DFT results

As measured, In0.5Ga0.5N (alloy, wurtzite, P63mc) has a band gap of 1.75 eV (film, 295 K, optical absorption).
Q: What does PBEsol+D3 give for ordered In0.5Ga0.5N (space group P3m1, #156) (+1.5% biaxial strain in the (0001) plane)?
A: The computed smallest direct gap is 0.325 eV.

Experimentally, GaAs (sphalerite, F-43m) has a band gap of 1.43 eV (at Γ).
Q: What does PBE0@PBE give for wurtzite GaAs (space group P63mc)?
A: The computed smallest direct gap is 1.482 eV.

Q: What does GFN1-xTB (tight binding) give for ordered Ga0.6Al0.4As0.8Sb0.2 (space group R3m, #160)?
A: The lowest optical phonon at the zone centre (negative if imaginary) is 16.98 cm⁻¹.

Task: estimate the DFT-PBEsol result for a sheet of WS2 (tungsten disulfide) (-1% biaxial strain in its plane).
Answer: computed smallest direct gap 2.096 eV

Q: What does GFN1-xTB (tight binding) give for TaSi5C6 (space group P31m, #157)?
A: The lowest optical phonon at the zone centre (negative if imaginary) is 129.0 cm⁻¹.

Q: What does DFT-PBEsol give for Fe2Si (diiron silicide) (space group P63/mmc, #194) (at 1.5 GPa)?
A: The net moment is 1.04 μB/atom.

Task: estimate the rVV10 result for ordered W0.5Mo0.5S0.5Te1.5 (space group P3m1, #156) (-2.4% uniaxial strain along [1-100]).
Answer: lattice constant a 3.441 Å, lattice constant c 13.83 Å, density 8.015 g/cm³, mean distance to the nearest neighbour 2.648 Å, shortest distance from Te to its first shell of neighbours 2.736 Å and longest distance from Te to its first shell of neighbours 2.768 Å

Task: estimate the DFT-PBEsol result for In2AlNSb2 (space group P3m1, #156) (at 2 GPa).
Answer: lattice constant a 4.076 Å, lattice constant c 10.31 Å, density 5.753 g/cm³, mean distance to the nearest neighbour 2.357 Å and mean distance from the N site to its 4 nearest neighbours 2.261 Å

Q: What does DFT-PBE give for ordered Mg0.25Hg0.75S0.75Se0.25 (space group R3m, #160)?
A: The energy of formation is -0.45 eV/atom.

Task: estimate the HSE06@PBE result for SrAl2SnO6 (strontium aluminum tin oxide) (space group R32, #155).
Answer: computed band gap 2.07 eV

In the lab, Fe3Si (Fm-3m) shows an ordered moment of 1.2 μB (for Fe).
Q: What does DFT (r2SCAN) give for Fe3Si (triiron silicide) (space group Pm-3m, #221)?
A: The density of states within about 0.2 eV of the Fermi level is 0.486 states/eV per atom, the mean Fermi velocity is 4.740 10⁵ m/s, the spin polarisation near the Fermi level is -1.15 % and the largest spin moment on one atom is 2.605 μB.

Task: estimate the DFT-PBEsol result for Fe3NiO4 (iron nickel oxide) (space group Pmmm, #47).
Answer: lattice constant a 3.005 Å, lattice constant b 4.230 Å, lattice constant c 5.954 Å, density 6.369 g/cm³, mean distance to the nearest neighbour 2.107 Å and shortest distance from O to its first shell of neighbours 2.095 Å

Q: What does DFT-PBEsol give for AlTaO4 (space group P-4m2) (at 6 GPa)?
A: The change in volume is -2.782 %.

Task: estimate the DFT (r2SCAN) result for TiSiC2 (space group R3m, #160).
Answer: lowest optical phonon at the zone centre (negative if imaginary) 180.5 cm⁻¹, mean electronic relative permittivity 11.58 and long-wavelength refractive index (mean over directions) 3.403

Task: estimate the GW (G0W0 from PBE) result for ScLuO3 (scandium lutetium oxide) (space group P3m1, #156) (remark: doubtful).
Answer: computed smallest direct gap 4.459 eV

Q: What does PET-OMat-S (machine-learned potential) give for ErSbO4 (space group I-4m2, #119)?
A: The shear modulus (Hill average) is 49.73 GPa, the Young's modulus (Hill average) is 133.5 GPa, the elastic constant C11 is 274.5 GPa, the elastic constant C12 is 53.39 GPa, the elastic constant C13 is 98.48 GPa and the elastic constant C33 is 220.1 GPa.

Task: estimate the DFT (LDA) result for ordered MoReS3.5Se0.5 (space group P3m1, #156).
Answer: computed band gap 0.00 eV

In experiments on unstrained CsSnCl2Br (alloy, Pm-3m), the band gap is 2.42 eV (diffuse reflectance).
Q: What does SCAN give for CsSnCl2Br (space group P4/mmm, #123) (+3% biaxial strain in the (001) plane, other dimensions held)?
A: The computed smallest direct gap is 1.126 eV.

Task: estimate the DFT-PBEsol result for ZrMoO5 (zirconium molybdenum oxide) (space group I4mm, #107).
Answer: volume 19.3 Å³/atom

In experiments on W0.5Mo0.5SSe (alloy, P63/mmc), the optical gap is 1.74 eV (nanostructure, UV-Vis absorbance).
Q: What does GFN1-xTB (tight binding) give for ordered W0.5Mo0.5SSe (space group P-6m2, #187) (-1% biaxial strain in the (0001) plane) (remark: doubtful: it relaxed to a cell whose proportions differ from the given one's by over 8%)?
A: The computed band gap is 0.63 eV.

Task: estimate the SevenNet-0 (machine-learned potential) result for the Mn-Rh-Al compound Mn3Rh2Al3 (space group P-6m2, #187).
Answer: lowest optical phonon at the zone centre (negative if imaginary) -80.46 cm⁻¹

Task: estimate the optB88-vdW result for zinc-blende Si0.5Ge0.5 (+1.6% biaxial strain in the (001) plane).
Answer: energy relative to the unstrained cell 4.849 meV/atom and mean in-plane stress, positive in tension 2.136 GPa

Q: What does vdW-DF-cx give for Pb2GaSbO6 (space group P4/mmm, #123)?
A: The computed band gap is 0.21 eV.

Q: What does MACE-MPA-0 (machine-learned potential) give for ordered Mg0.4Zn0.6O (space group Cm, #8) (-2.4% biaxial strain in the (001) plane)?
A: The energy relative to the unstrained cell is 6.693 meV/atom and the mean in-plane stress, positive in tension is -3.620 GPa.

Q: What does PBE+D3(BJ) give for WSSe (space group P-3m1, #164)?
A: The shear modulus (Hill average) is 46.47 GPa, the Young's modulus (Hill average) is 111.3 GPa, the elastic constant C11 is 226.0 GPa, the elastic constant C12 is 44.00 GPa and the elastic constant C13 is 11.79 GPa.

Q: What does DFT-PBEsol give for ordered In0.5Al0.5BP2 (space group Amm2, #38) (+2% uniaxial strain along [001]) (remark: doubtful: the gap is so narrow that the bands may be crossed or inverted)?
A: The computed smallest direct gap is 0.357 eV.

As measured, NaNO3 (R-3c) has a highest zone-centre phonon of 1384 cm⁻¹ (powder, film, micro-Raman).
Q: What does DFT-PBE give for nitratine (NaNO3) (space group R-3c) (-2% biaxial strain in the (0001) plane) (remark: without LO-TO splitting)?
A: The top optical phonon is 1371 cm-1.

Q: What does DFT-PBEsol give for SrZrO3 (strontium zirconate) (space group P4mm, #99) (remark: doubtful)?
A: The hole mass (harmonic mean over directions) is 1.624 m_e.

Experimentally, unstrained V3Sb2 (Fe3Sn2 type, R-3m) has a = 5.551, c = 20.35 Å (X-ray diffraction) and a density of 7.27 g/cm³ (X-ray density, X-ray diffraction).
Q: What does DFT (r2SCAN) give for V3Sb2 (vanadium antimonide) (space group R-3m, #166) (+1% biaxial strain in the (0001) plane)?
A: The lattice constant a is 5.546 Å, the lattice constant c is 20.35 Å, the density is 7.286 g/cm³, the mean distance to the nearest neighbour is 2.663 Å, the shortest distance from V to its first shell of neighbours is 2.597 Å and the longest distance from V to its first shell of neighbours is 2.948 Å.

Q: What does LAK give for Ca2HgSb (calcium mercury antimonide) (space group Fm-3m, #225)?
A: The density of states within about 0.2 eV of the Fermi level is 0.710 states/eV per atom and the mean Fermi velocity is 5.830 10⁵ m/s.

Q: What does DFT-PBEsol give for YIn3O6 (yttrium indium oxide) (space group R3, #146)?
A: The mean electron mass is 0.25 m_e.

Q: What does rev-vdW-DF2 give for the Al-Cu compound Al2Cu (space group I4/mcm, #140) (at 9 GPa)?
A: The density of states within about 0.2 eV of the Fermi level is 0.318 states/eV per atom.